Relaxed structures from a DFT study of interstitial Mo in ZrSiO4 (I41/amd)

They can include metastable forms and reference structures, such as a clean host or a free molecule. Learned potentials proposed many of the starting structures, and made any amorphous part.

A periodic cell (MoO64Si16Zr16, charge +6), relaxed in HSE06 with forces of up to 0.48 eV/Å left:
97
Lattice="6.6226 -6.6226 5.988 6.6226 6.6226 5.988 -6.6226 -6.6226 5.988" pbc="T T T"
O 1.22 -1.85 2.591
O -1.223 -1.773 2.639
Si 0.081 -1.845 3.693
Zr 3.372 1.543 3.85
O 3.272 -2.922 4.172
O 3.258 -0.503 4.162
O -0.18 -0.275 4.247
O 0.039 -2.829 4.917
Si 3.264 -1.715 5.24
Zr 0.017 -5.007 5.253
O -4.553 -5.154 5.624
O 2.125 -5.071 5.698
O -2.102 -4.9 5.703
O 4.594 -4.893 5.669
O 2.095 1.565 5.685
O 4.525 1.55 5.685
O 4.488 -1.731 6.305
O 2.05 -1.641 6.314
Zr 6.546 -1.62 6.581
Zr 6.676 4.746 6.631
Si -3.35 -5.074 6.692
Si 3.362 -4.909 6.702
Si 3.307 1.542 6.754
Zr 0.038 -1.753 6.863
O 6.847 -3.719 7.037
O -0.039 -6.212 7.124
O 6.568 2.766 7.139
O 0.03 -3.793 7.197
O 6.663 0.358 7.198
O 6.442 -6.317 7.324
O -3.729 -3.74 7.689
O 3.672 -6.236 7.766
O 3.339 0.369 7.842
O 3.301 2.767 7.817
O -3.301 -6.162 7.871
O 3.215 -3.81 7.868
Zr 3.163 -8.519 8.145
Zr -3.29 -8.312 8.229
Si -0.042 -5.03 8.23
Si 7.919 -3.679 8.207
Zr 3.318 -1.661 8.238
Si 6.629 1.584 8.266
O -1.225 -8.303 8.612
O 1.206 -8.217 8.623
O 5.427 -1.687 8.593
Mo 5.367 -6.35 8.666
O 7.843 -2.065 8.699
O -1.179 -1.689 8.675
O 1.235 -1.655 8.687
O 1.167 -5.113 9.323
O -1.252 -4.957 9.302
O 5.272 -4.748 9.309
O 5.42 1.657 9.348
O 7.847 1.658 9.334
O 7.876 -4.744 9.384
Si -0.026 -8.289 9.679
Si 6.536 -1.688 9.744
Zr 3.323 1.613 9.741
Zr 9.946 1.651 9.734
Si 0.032 -1.667 9.768
Zr 3.078 -4.798 9.89
O 3.581 -7.01 10.045
O 3.259 -9.467 10.132
O 9.993 -2.929 10.081
O 9.943 -0.486 10.125
O 3.385 -0.432 10.14
O 3.288 -2.826 10.18
O 0.008 -9.507 10.731
O 6.681 -0.45 10.745
O -0.081 -7.08 10.77
O 0.06 -2.945 10.779
O 6.501 -2.869 10.846
O -0.016 -0.487 10.873
Zr 0.023 -11.577 11.116
Si 3.367 -8.231 11.195
Zr -0.047 -5.032 11.248
Si 9.958 -1.732 11.184
Si 3.323 -1.599 11.246
Zr 6.659 -4.863 11.314
O 4.513 -4.951 11.646
O 2.061 -4.949 11.706
O 4.578 -8.278 12.301
O 2.132 -8.129 12.257
O 11.149 -1.767 12.298
O 8.716 -1.741 12.261
O 2.1 -1.62 12.302
O 4.53 -1.62 12.313
Si 3.329 -4.944 12.749
Zr 6.59 -1.653 12.714
O 6.613 -6.223 13.048
O 6.663 -3.779 13.149
O 3.312 -6.165 13.82
O 3.336 -3.747 13.818
Zr 3.451 -8.148 14.2
Si 6.63 -5.039 14.186
O 5.421 -5.042 15.268
O 7.846 -5.031 15.264

A periodic cell (MoO64Si16Zr16, charge +5, net moment 1 μB), relaxed in HSE06 with forces of up to 0.40 eV/Å left:
97
Lattice="6.6226 -6.6226 5.988 6.6226 6.6226 5.988 -6.6226 -6.6226 5.988" pbc="T T T"
O 1.231 -1.85 2.591
O -1.209 -1.812 2.657
Si 0.096 -1.844 3.705
Zr 3.37 1.549 3.857
O 3.277 -2.913 4.174
O 3.271 -0.497 4.156
O -0.119 -0.297 4.293
O 0.055 -2.849 4.918
Si 3.267 -1.704 5.239
Zr 0.018 -5.008 5.259
O -4.557 -5.148 5.62
O 2.126 -5.055 5.702
O -2.104 -4.9 5.701
O 4.582 -4.889 5.667
O 2.088 1.584 5.673
O 4.524 1.565 5.687
O 4.49 -1.711 6.302
O 2.05 -1.626 6.305
Zr 6.543 -1.621 6.582
Zr 6.682 4.745 6.623
Si -3.352 -5.073 6.687
Si 3.361 -4.914 6.729
Zr 0.035 -1.744 6.842
Si 3.293 1.572 6.751
O 6.838 -3.713 7.038
O -0.035 -6.215 7.125
O 6.581 2.762 7.133
O 6.476 -6.324 7.226
O 0.024 -3.79 7.196
O 6.666 0.356 7.199
O -3.732 -3.741 7.688
O 3.629 -6.198 7.788
O 3.326 0.389 7.835
O 3.294 2.798 7.816
O -3.3 -6.162 7.864
O 3.22 -3.766 7.851
Zr 3.197 -8.456 8.167
Zr -3.287 -8.311 8.224
Si -0.028 -5.029 8.232
Si 7.912 -3.684 8.204
Zr 3.316 -1.656 8.239
Si 6.625 1.584 8.264
O -1.222 -8.308 8.613
O 1.211 -8.23 8.625
Mo 5.46 -6.383 8.624
O 5.427 -1.677 8.595
O 7.842 -2.071 8.702
O -1.183 -1.697 8.665
O 1.231 -1.658 8.67
O 1.181 -5.104 9.316
O -1.246 -4.963 9.301
O 5.414 1.655 9.342
O 7.84 1.656 9.337
O 5.251 -4.772 9.433
O 7.882 -4.757 9.368
Si -0.021 -8.299 9.678
Si 6.536 -1.689 9.746
Zr 3.312 1.627 9.727
Si 0.032 -1.678 9.751
Zr 9.938 1.656 9.751
Zr 3.147 -4.825 9.865
O 3.249 -9.48 10.143
O 3.55 -7.038 10.066
O 9.997 -2.92 10.086
O 9.946 -0.483 10.132
O 3.383 -0.427 10.139
O 3.281 -2.827 10.177
O 0.003 -9.514 10.734
O 6.684 -0.448 10.742
O -0.075 -7.086 10.766
O 0.056 -2.948 10.77
O -0.012 -0.494 10.844
O 6.517 -2.863 10.85
Zr 0.01 -11.596 11.125
Si 3.352 -8.242 11.203
Zr -0.03 -5.034 11.234
Si 9.962 -1.725 11.195
Si 3.327 -1.603 11.238
Zr 6.605 -4.883 11.271
O 2.057 -4.96 11.693
O 4.499 -4.958 11.697
O 4.566 -8.291 12.307
O 2.122 -8.144 12.273
O 11.159 -1.756 12.3
O 8.725 -1.724 12.27
O 2.105 -1.618 12.297
O 4.533 -1.623 12.309
Zr 6.604 -1.667 12.715
Si 3.295 -4.949 12.762
O 6.602 -6.231 13.051
O 6.643 -3.781 13.143
O 3.279 -6.169 13.835
O 3.305 -3.748 13.829
Zr 3.446 -8.15 14.204
Si 6.618 -5.037 14.178
O 5.408 -5.044 15.266
O 7.832 -5.032 15.261

A periodic cell (MoO64Si16Zr16, charge +4, net moment 2 μB), relaxed in HSE06 with forces of up to 0.18 eV/Å left:
97
Lattice="6.6226 -6.6226 5.988 6.6226 6.6226 5.988 -6.6226 -6.6226 5.988" pbc="T T T"
O 1.251 -1.829 2.591
O -1.198 -1.824 2.676
Si 0.118 -1.809 3.71
Zr 3.374 1.548 3.862
O 3.284 -2.903 4.163
O 3.294 -0.492 4.158
O -0.035 -0.321 4.394
O 0.068 -2.86 4.897
Zr 0.009 -5.001 5.244
Si 3.281 -1.702 5.234
O -4.561 -5.151 5.629
O 2.101 -5.02 5.676
O -2.111 -4.897 5.699
O 4.544 -4.872 5.654
O 2.095 1.588 5.676
O 4.528 1.569 5.69
O 4.499 -1.707 6.302
O 2.067 -1.633 6.3
Zr 6.551 -1.618 6.577
Zr 6.679 4.825 6.633
Si -3.355 -5.074 6.688
Si 3.329 -4.926 6.722
Zr 0.042 -1.729 6.803
Si 3.296 1.577 6.755
O 6.429 -6.362 7.149
O -0.029 -6.212 7.127
O 6.83 -3.709 7.052
O 6.586 2.784 7.128
O 0.014 -3.783 7.184
O 6.659 0.367 7.192
O 3.529 -6.22 7.727
O -3.737 -3.738 7.682
O 3.228 -3.767 7.845
O 3.323 0.386 7.831
O 3.287 2.798 7.82
O -3.286 -6.159 7.867
Zr 3.215 -8.442 8.155
Zr -3.287 -8.308 8.218
Si -0.025 -5.019 8.226
Si 7.907 -3.692 8.211
Zr 3.32 -1.661 8.235
Si 6.615 1.606 8.252
O -1.215 -8.315 8.618
O 1.218 -8.246 8.63
O -1.182 -1.709 8.644
O 1.237 -1.679 8.646
O 5.431 -1.678 8.6
Mo 5.377 -6.388 8.68
O 7.845 -2.074 8.706
O 1.183 -5.08 9.313
O -1.245 -4.955 9.297
O 5.403 1.654 9.334
O 7.833 1.656 9.324
O 7.901 -4.76 9.375
O 5.271 -4.752 9.487
Si -0.013 -8.316 9.688
Si 0.037 -1.7 9.726
Zr 3.293 1.631 9.727
Si 6.538 -1.695 9.753
Zr 9.932 1.663 9.75
Zr 3.167 -4.824 9.855
O 3.246 -9.475 10.142
O 3.567 -7.032 10.064
O 10.002 -2.919 10.076
O 9.943 -0.485 10.134
O 3.384 -0.426 10.136
O 3.286 -2.825 10.174
O 6.684 -0.448 10.741
O 0 -9.524 10.754
O -0.062 -7.086 10.762
O 0.056 -2.943 10.768
O -0.003 -0.502 10.797
O 6.533 -2.866 10.861
Zr -0.024 -11.655 11.196
Si 3.356 -8.241 11.197
Zr -0.023 -5.012 11.237
Si 9.958 -1.73 11.192
Si 3.334 -1.603 11.235
Zr 6.605 -4.908 11.275
O 2.063 -4.964 11.684
O 4.501 -4.97 11.717
O 4.566 -8.293 12.301
O 2.127 -8.137 12.269
O 11.148 -1.779 12.296
O 8.718 -1.737 12.261
O 2.118 -1.618 12.293
O 4.543 -1.622 12.305
Zr 6.612 -1.674 12.723
Si 3.289 -4.953 12.764
O 6.605 -6.234 13.079
O 6.64 -3.787 13.157
O 3.269 -6.174 13.838
O 3.301 -3.749 13.828
Zr 3.451 -8.153 14.204
Si 6.615 -5.036 14.204
O 5.398 -5.051 15.282
O 7.829 -5.037 15.281

A periodic cell (MoO64Si16Zr16, charge +3, net moment 3 μB), relaxed in HSE06 with forces of up to 0.12 eV/Å left:
97
Lattice="6.6226 -6.6226 5.988 6.6226 6.6226 5.988 -6.6226 -6.6226 5.988" pbc="T T T"
Mo 1.647 0.11 1.492
O -1.231 -1.752 2.649
O 1.212 -1.549 2.651
Si -0.038 -1.645 3.747
Zr 3.408 1.683 3.782
O 3.326 -0.464 4.11
O 3.338 -2.897 4.181
O 0.048 -2.868 4.794
O -0.044 -0.407 4.79
Zr 0.029 -4.972 5.208
Si 3.305 -1.646 5.241
O -2.075 -4.852 5.537
O 4.482 -4.988 5.632
O 2.085 1.629 5.578
O 2.079 -4.99 5.664
O 4.522 1.661 5.653
O -4.573 -5.092 5.994
O 2.083 -1.649 6.303
O 4.522 -1.634 6.309
Si 3.288 -4.977 6.746
Si -3.11 -4.844 6.727
Zr -0.006 -1.667 6.741
Zr 6.613 -1.643 6.735
Si 3.273 1.643 6.699
Zr 6.413 4.78 6.651
O -0.037 -6.189 7.138
O -0.015 -3.758 7.148
O 6.454 -3.731 7.102
O 6.629 0.414 7.136
O 6.657 2.825 7.132
O 6.304 -6.177 7.219
O -3.009 -6.177 7.742
O 3.332 -6.189 7.824
O 3.31 -3.759 7.815
O 3.28 0.438 7.786
O 3.266 2.859 7.778
O -3.159 -3.731 7.86
Zr 3.278 -8.28 8.248
Si 0.008 -4.977 8.216
Si 6.405 -4.844 8.235
Zr 3.3 -1.667 8.221
Si 6.634 1.61 8.218
Zr -3.117 -8.466 8.309
O 1.239 -8.261 8.644
O 7.82 -1.69 8.637
O -1.153 -8.331 8.666
O 5.386 -1.681 8.662
O -1.227 -1.634 8.654
O 1.211 -1.649 8.659
O 7.868 -5.092 8.968
O -1.187 -4.988 9.33
O 1.217 -4.99 9.297
O 5.404 1.645 9.254
O 7.836 1.629 9.305
O 5.371 -4.851 9.425
Zr 3.349 1.651 9.629
Si 0.064 -8.296 9.742
Si 6.612 -1.68 9.726
Si -0.01 -1.646 9.722
Zr 9.904 1.602 9.744
Zr 3.266 -4.972 9.755
O 3.321 -7.082 10.149
O 9.902 -0.458 10.147
O 3.247 -9.531 10.152
O 3.248 -2.868 10.167
O 9.876 -2.893 10.15
O 3.34 -0.407 10.171
O 0.042 -9.516 10.799
O 0.015 -7.081 10.802
O -0.044 -2.898 10.781
O 6.672 -2.908 10.798
O 6.597 -0.459 10.801
O -0.031 -0.463 10.852
Zr -0.112 -11.561 11.179
Si 3.305 -8.302 11.224
Zr 0.015 -5.021 11.204
Si 9.854 -1.673 11.208
Si 3.333 -1.645 11.214
Zr 6.568 -4.973 11.323
O 2.082 -4.993 11.645
O 4.513 -4.978 11.696
O 2.097 -8.313 12.312
O 4.532 -8.304 12.287
O 4.527 -1.752 12.312
O 11.071 -1.709 12.284
O 8.678 -1.638 12.306
O 2.084 -1.549 12.31
Si 3.284 -5.012 12.733
Zr 6.639 -1.657 12.703
O 6.638 -6.186 13.164
O 6.652 -3.763 13.171
O 3.288 -6.209 13.814
O 3.26 -3.798 13.818
Zr 3.306 -8.265 14.212
Si 6.644 -4.979 14.25
O 5.396 -4.962 15.297
O 7.832 -4.994 15.371

A periodic cell (MoO64Si16Zr16, charge +2, net moment 2 μB), relaxed in HSE06 with forces of up to 0.16 eV/Å left:
97
Lattice="6.6226 -6.6226 5.988 6.6226 6.6226 5.988 -6.6226 -6.6226 5.988" pbc="T T T"
Mo 1.648 0.101 1.492
O -1.239 -1.748 2.672
O 1.219 -1.614 2.678
Si -0.034 -1.662 3.753
Zr 3.396 1.677 3.77
O 3.317 -0.447 4.128
O 3.334 -2.888 4.178
O 0.035 -2.877 4.814
O -0.037 -0.419 4.796
Zr 0.026 -4.977 5.211
Si 3.304 -1.647 5.237
O -2.071 -4.856 5.55
O 4.481 -4.972 5.625
O 2.082 1.634 5.586
O 2.078 -4.986 5.661
O 4.516 1.658 5.652
O -4.557 -5.096 5.959
O 2.084 -1.65 6.305
O 4.52 -1.635 6.309
Si 3.289 -4.976 6.739
Si -3.115 -4.875 6.74
Zr -0.007 -1.668 6.742
Zr 6.613 -1.643 6.73
Si 3.274 1.644 6.703
Zr 6.48 4.85 6.684
O -0.026 -6.187 7.142
O 6.478 -3.737 7.105
O 6.629 0.416 7.14
O 6.643 2.83 7.131
O 6.243 -6.192 7.216
O -0.014 -3.757 7.156
O -2.948 -6.192 7.746
O 3.321 -6.186 7.82
O 3.309 -3.758 7.806
O 3.28 0.436 7.789
O 3.264 2.855 7.786
O -3.183 -3.737 7.857
Zr 3.288 -8.283 8.237
Si 0.006 -4.976 8.223
Si 6.411 -4.875 8.222
Zr 3.301 -1.668 8.219
Si 6.629 1.623 8.214
Zr -3.184 -8.395 8.277
O 1.239 -8.264 8.648
O 7.822 -1.686 8.638
O -1.162 -8.326 8.656
O 1.211 -1.65 8.657
O 5.389 -1.68 8.659
O -1.225 -1.635 8.654
O 7.852 -5.096 9.002
O -1.187 -4.972 9.337
O 1.218 -4.986 9.3
O 5.401 1.642 9.258
O 7.831 1.635 9.305
O 5.367 -4.855 9.412
Zr 3.343 1.647 9.65
Si 0.045 -8.291 9.734
Si 6.614 -1.681 9.726
Si -0.009 -1.647 9.726
Zr 9.907 1.627 9.733
Zr 3.269 -4.978 9.751
O 3.261 -2.877 10.148
O 9.909 -0.453 10.148
O 3.248 -9.533 10.156
O 3.319 -7.082 10.151
O 9.883 -2.888 10.151
O 3.333 -0.419 10.166
O 0.034 -9.511 10.799
O 0.009 -7.075 10.802
O -0.039 -2.888 10.784
O 6.67 -2.911 10.793
O 6.598 -0.46 10.799
O -0.022 -0.447 10.834
Zr -0.101 -11.568 11.191
Si 3.304 -8.303 11.224
Zr 0.011 -4.997 11.216
Si 3.329 -1.662 11.209
Si 9.873 -1.668 11.216
Zr 6.574 -4.976 11.302
O 2.087 -4.987 11.645
O 4.517 -4.98 11.692
O 2.096 -8.309 12.312
O 4.529 -8.302 12.29
O 4.534 -1.748 12.289
O 11.079 -1.704 12.295
O 2.076 -1.614 12.283
O 8.679 -1.641 12.302
Si 3.289 -5 12.736
Zr 6.63 -1.66 12.714
O 6.638 -6.187 13.161
O 6.654 -3.767 13.163
O 3.289 -6.206 13.81
O 3.275 -3.792 13.819
Zr 3.305 -8.265 14.218
Si 6.644 -4.978 14.247
O 5.402 -4.965 15.298
O 7.835 -4.988 15.364

A periodic cell (MoO64Si16Zr16, charge +1, net moment 1 μB), relaxed in HSE06 with forces of up to 0.17 eV/Å left:
97
Lattice="6.6226 -6.6226 5.988 6.6226 6.6226 5.988 -6.6226 -6.6226 5.988" pbc="T T T"
Mo 1.647 0.115 1.492
O -1.254 -1.747 2.679
O 1.201 -1.623 2.676
Si -0.042 -1.662 3.747
Zr 3.363 1.646 3.729
O 3.321 -2.889 4.187
O 3.336 -0.448 4.154
O 0.032 -2.874 4.814
O -0.045 -0.423 4.798
Zr 0.031 -4.978 5.206
Si 3.308 -1.657 5.246
O -2.057 -4.849 5.541
O 4.484 -4.958 5.625
O 2.077 1.625 5.594
O 4.511 1.65 5.643
O 2.081 -4.985 5.66
O -4.533 -5.059 5.894
O 4.522 -1.651 6.321
O 2.085 -1.649 6.311
Si 3.293 -4.976 6.738
Si -3.116 -4.895 6.724
Zr -0.009 -1.668 6.735
Zr 6.615 -1.651 6.73
Si 3.277 1.639 6.699
Zr 6.518 4.899 6.678
O -0.011 -6.186 7.142
O 6.498 -3.743 7.125
O 6.626 0.415 7.142
O 6.646 2.834 7.124
O 6.181 -6.183 7.234
O -0.01 -3.757 7.155
O -2.887 -6.183 7.727
O 3.307 -6.185 7.819
O 3.305 -3.757 7.808
O -3.203 -3.743 7.836
O 3.287 0.432 7.789
O 3.263 2.85 7.784
Zr 3.293 -8.286 8.224
Si 0.002 -4.976 8.224
Si 6.411 -4.895 8.238
Zr 3.303 -1.668 8.226
Si 6.631 1.632 8.208
Zr -3.222 -8.346 8.283
O -1.227 -1.651 8.641
O 7.822 -1.683 8.639
O -1.162 -8.323 8.658
O 1.24 -8.274 8.654
O 5.391 -1.681 8.664
O 1.21 -1.65 8.652
O 7.829 -5.059 9.068
O -1.189 -4.959 9.336
O 1.215 -4.985 9.302
O 5.402 1.646 9.253
O 7.831 1.634 9.303
O 5.353 -4.848 9.421
Si 0.039 -8.301 9.738
Si -0.013 -1.657 9.716
Si 6.616 -1.679 9.73
Zr 9.921 1.636 9.731
Zr 3.336 1.65 9.66
Zr 3.264 -4.979 9.757
O 3.263 -2.874 10.147
O 9.886 -2.896 10.141
O 9.909 -0.458 10.144
O 3.25 -9.528 10.151
O 3.315 -7.078 10.152
O 3.34 -0.423 10.164
O 0.032 -9.519 10.809
O 0.009 -7.081 10.805
O -0.027 -2.89 10.775
O 6.668 -2.905 10.799
O 6.602 -0.456 10.798
O -0.041 -0.448 10.808
Zr -0.067 -11.599 11.233
Si 3.302 -8.302 11.22
Zr -0.002 -4.987 11.217
Si 3.338 -1.661 11.214
Si 9.879 -1.678 11.212
Zr 6.581 -4.973 11.292
O 2.087 -4.988 11.647
O 4.516 -4.977 11.697
O 2.095 -8.305 12.31
O 4.528 -8.304 12.285
O 4.549 -1.747 12.282
O 8.678 -1.651 12.296
O 11.079 -1.701 12.293
O 2.094 -1.623 12.285
Si 3.287 -4.99 12.742
Zr 6.624 -1.663 12.727
O 6.632 -6.191 13.161
O 6.654 -3.772 13.166
O 3.292 -6.208 13.808
O 3.272 -3.788 13.825
Zr 3.303 -8.273 14.218
Si 6.641 -4.983 14.251
O 5.407 -4.972 15.306
O 7.841 -4.998 15.356

A periodic cell (MoO64Si16Zr16), relaxed in HSE06:
97
Lattice="6.6226 -6.6226 5.988 6.6226 6.6226 5.988 -6.6226 -6.6226 5.988" pbc="T T T"
Mo 1.645 0.166 1.487
O -1.251 -1.738 2.69
O 1.206 -1.628 2.702
Zr 3.327 1.619 3.708
Si -0.037 -1.663 3.755
O 3.305 -2.893 4.183
O 3.349 -0.452 4.17
O 0.022 -2.876 4.825
O -0.046 -0.428 4.808
Zr 0.03 -4.98 5.209
Si 3.309 -1.667 5.244
O -2.046 -4.864 5.565
O 4.488 -4.947 5.623
O 2.076 1.616 5.616
O 4.511 1.643 5.647
O 2.083 -4.991 5.66
O -4.493 -4.979 5.787
O 2.085 -1.653 6.311
O 4.52 -1.665 6.322
Si 3.3 -4.978 6.733
Si -3.144 -4.895 6.725
Zr -0.01 -1.668 6.737
Zr 6.616 -1.658 6.721
Si 3.284 1.636 6.707
Zr 6.556 4.923 6.703
O -0.006 -6.189 7.147
O 6.51 -3.734 7.132
O 6.621 0.412 7.146
O 6.645 2.833 7.131
O 6.162 -6.18 7.227
O -0.002 -3.76 7.158
O -2.874 -6.179 7.736
O 3.303 -6.188 7.815
O 3.3 -3.76 7.804
O -3.214 -3.734 7.834
O 3.296 0.428 7.794
O 3.268 2.848 7.791
Zr 3.299 -8.29 8.221
Si -0.003 -4.979 8.229
Si 6.442 -4.897 8.238
Zr 3.305 -1.667 8.224
Si 6.629 1.632 8.213
Zr -3.262 -8.323 8.256
O -1.225 -1.67 8.636
O 7.823 -1.678 8.643
O -1.172 -8.326 8.651
O 1.236 -8.282 8.655
O 1.21 -1.654 8.652
O 5.393 -1.678 8.662
O 7.794 -4.985 9.172
O -1.192 -4.951 9.338
O 1.214 -4.99 9.302
O 5.402 1.645 9.264
O 7.834 1.631 9.304
O 5.346 -4.865 9.4
Si 0.027 -8.311 9.735
Si -0.016 -1.671 9.717
Si 6.615 -1.674 9.73
Zr 9.934 1.643 9.73
Zr 3.324 1.652 9.686
Zr 3.267 -4.979 9.752
O 3.266 -9.516 10.146
O 3.277 -2.876 10.135
O 9.89 -2.899 10.142
O 9.916 -0.462 10.148
O 3.311 -7.074 10.153
O 3.343 -0.428 10.153
O 0.029 -9.524 10.809
O 0.003 -7.085 10.802
O -0.014 -2.897 10.777
O 6.651 -2.894 10.804
O -0.063 -0.456 10.789
O 6.604 -0.453 10.798
Si 3.302 -8.297 11.221
Zr -0.013 -4.982 11.22
Si 3.332 -1.662 11.205
Si 9.89 -1.685 11.216
Zr -0.027 -11.633 11.26
Zr 6.593 -4.972 11.268
O 2.086 -4.99 11.646
O 4.516 -4.977 11.686
O 2.095 -8.3 12.308
O 4.526 -8.3 12.286
O 4.543 -1.737 12.274
O 8.68 -1.657 12.295
O 11.086 -1.703 12.302
O 2.087 -1.632 12.254
Si 3.29 -4.99 12.737
Zr 6.617 -1.668 12.731
O 6.623 -6.197 13.156
O 6.65 -3.775 13.16
O 3.297 -6.21 13.803
O 3.273 -3.788 13.818
Zr 3.302 -8.278 14.226
Si 6.635 -4.988 14.244
O 5.406 -4.982 15.302
O 7.843 -5.011 15.334

A periodic cell (MoO64Si16Zr16, charge -1, net moment 1 μB), relaxed in HSE06 with forces of up to 0.18 eV/Å left:
97
Lattice="6.6226 -6.6226 5.988 6.6226 6.6226 5.988 -6.6226 -6.6226 5.988" pbc="T T T"
Mo 1.693 0.163 1.659
O -1.193 -1.673 2.643
O 1.236 -1.822 2.723
Zr 3.365 1.594 3.653
Si -0.013 -1.707 3.754
O 3.366 -2.906 4.228
O 3.325 -0.476 4.236
O -0.002 -0.452 4.787
O -0.046 -2.892 4.856
Zr -0.06 -4.993 5.256
Si 3.318 -1.689 5.295
O -2.151 -5.01 5.631
O 2.062 1.618 5.62
O 4.519 1.639 5.65
O 2.064 -4.972 5.683
O 4.502 -4.949 5.652
O 2.08 -1.694 6.339
O 4.527 -1.648 6.371
Si -3.5 -4.935 6.614
Si 3.299 -4.948 6.739
Zr -0.011 -1.676 6.749
Zr 6.627 -1.639 6.727
Si 3.279 1.641 6.695
Zr 6.566 4.923 6.719
O 6.609 2.837 7.145
O 0.008 -6.203 7.182
O 6.215 -6.165 7.243
O -0.028 -3.766 7.168
O 6.517 -3.701 7.162
O 6.626 0.424 7.169
O 3.305 -6.159 7.826
O -3.275 -3.764 7.789
O 3.303 -3.734 7.831
O 3.293 0.431 7.778
O 3.284 2.874 7.76
O -2.843 -6.25 7.935
Zr 3.342 -8.243 8.211
Si -0.007 -4.977 8.242
Si 6.417 -4.876 8.243
Si 6.637 1.642 8.243
Zr -3.19 -8.333 8.337
Zr 3.304 -1.63 8.266
O 7.827 -1.674 8.637
O -1.117 -8.339 8.66
O 1.283 -8.299 8.687
O -1.219 -1.659 8.675
O 5.393 -1.659 8.699
O 1.204 -1.647 8.658
O 7.768 -5.019 9.181
O 1.217 -4.969 9.31
O 7.838 1.645 9.328
O 5.415 1.652 9.302
O -1.168 -4.908 9.369
O 5.331 -4.839 9.407
Si 6.632 -1.672 9.74
Si 0.001 -1.649 9.743
Zr 3.313 1.746 9.675
Si 0.065 -8.302 9.755
Zr 3.255 -4.933 9.774
Zr 9.949 1.625 9.764
O 3.505 -9.374 10.037
O 9.908 -2.905 10.129
O 9.911 -0.47 10.148
O 3.314 -6.995 10.176
O 3.252 -2.83 10.195
O 3.293 -0.394 10.168
O -0.016 -9.494 10.835
O 0.02 -7.061 10.804
O 0.021 -2.875 10.808
O 6.677 -2.9 10.803
O 6.633 -0.46 10.819
O 0.014 -0.447 10.839
Si 3.342 -8.252 11.204
Zr -0.015 -4.968 11.24
Si 9.903 -1.695 11.205
Zr 0.122 -11.607 11.303
O 2.181 -10.981 11.326
Zr 6.598 -4.985 11.269
Si 3.337 -1.598 11.253
O 2.08 -4.951 11.678
O 4.514 -4.97 11.693
O 2.106 -8.286 12.264
O 4.535 -8.267 12.308
O 4.574 -1.709 12.287
O 8.701 -1.662 12.296
O 11.115 -1.69 12.28
O 2.126 -1.567 12.366
Zr 6.64 -1.678 12.74
Si 3.298 -4.993 12.76
O 6.582 -6.209 13.125
O 6.628 -3.783 13.15
O 3.281 -6.227 13.804
O 3.318 -3.795 13.843
Zr 3.309 -8.323 14.209
Si 6.595 -5.007 14.229
O 7.832 -5.052 15.254
O 5.392 -5.01 15.3

A periodic cell (MoO64Si16Zr16, charge -2), relaxed in HSE06:
97
Lattice="6.6226 -6.6226 5.988 6.6226 6.6226 5.988 -6.6226 -6.6226 5.988" pbc="T T T"
Mo 1.682 0.187 1.61
O -1.179 -1.663 2.644
O 1.256 -1.795 2.755
Zr 3.338 1.567 3.619
Si -0.005 -1.698 3.76
O 3.358 -2.913 4.23
O 3.324 -0.478 4.251
O -0.007 -0.451 4.801
O -0.047 -2.891 4.856
Zr -0.074 -4.991 5.259
Si 3.315 -1.698 5.294
O -2.169 -5.003 5.625
O 4.501 -4.961 5.649
O 2.061 1.617 5.638
O 2.055 -4.973 5.69
O 4.525 1.637 5.657
O 2.078 -1.701 6.34
O 4.521 -1.653 6.374
Si -3.559 -4.9 6.598
Si 3.301 -4.952 6.732
Zr -0.012 -1.676 6.747
Zr 6.624 -1.644 6.721
Si 3.287 1.638 6.696
Zr 6.591 4.942 6.722
O 6.62 2.84 7.149
O 0.005 -6.206 7.183
O -0.033 -3.77 7.168
O 6.488 -3.677 7.194
O 6.628 0.424 7.169
O 6.198 -6.164 7.252
O 3.3 -6.161 7.824
O -3.236 -3.736 7.773
O 3.3 -3.737 7.827
O 3.301 0.429 7.778
O 3.289 2.872 7.765
O -2.836 -6.286 7.948
Zr 3.351 -8.239 8.205
Si -0.012 -4.981 8.244
Si 6.644 1.643 8.242
Zr -3.211 -8.331 8.327
Si 6.448 -4.873 8.256
Zr 3.305 -1.633 8.264
O 7.824 -1.674 8.64
O -1.12 -8.355 8.66
O 1.284 -8.305 8.691
O -1.219 -1.667 8.662
O 1.202 -1.656 8.658
O 5.389 -1.642 8.704
O 7.756 -4.987 9.245
O 1.217 -4.97 9.305
O 7.838 1.643 9.331
O 5.417 1.653 9.3
O -1.172 -4.917 9.368
O 5.333 -4.853 9.405
Si -0.006 -1.662 9.739
Si 6.629 -1.666 9.742
Zr 3.316 1.752 9.678
Si 0.061 -8.318 9.759
Zr 3.263 -4.929 9.764
Zr 9.965 1.622 9.768
O 3.536 -9.356 10.024
O 9.91 -2.912 10.13
O 9.91 -0.478 10.148
O 3.313 -6.988 10.173
O 3.267 -2.828 10.183
O 3.288 -0.395 10.155
O 0.014 -7.064 10.798
O 0.019 -2.888 10.798
O 6.665 -2.89 10.81
O -0.018 -0.462 10.822
O 6.633 -0.454 10.82
O -0.015 -9.495 10.851
Si 3.346 -8.245 11.199
Zr -0.023 -4.968 11.239
Si 9.905 -1.703 11.206
Si 3.335 -1.594 11.247
O 2.191 -10.876 11.303
Zr 6.606 -4.984 11.264
Zr 0.21 -11.653 11.384
O 2.082 -4.951 11.669
O 4.513 -4.968 11.692
O 2.11 -8.273 12.259
O 4.539 -8.253 12.3
O 4.576 -1.702 12.278
O 8.699 -1.668 12.295
O 11.112 -1.694 12.286
O 2.124 -1.619 12.346
Zr 6.635 -1.68 12.746
Si 3.294 -4.994 12.758
O 6.592 -6.211 13.127
O 6.641 -3.787 13.155
O 3.271 -6.232 13.796
O 3.312 -3.797 13.837
Zr 3.307 -8.328 14.213
Si 6.597 -5.013 14.238
O 7.837 -5.071 15.26
O 5.362 -5.018 15.257
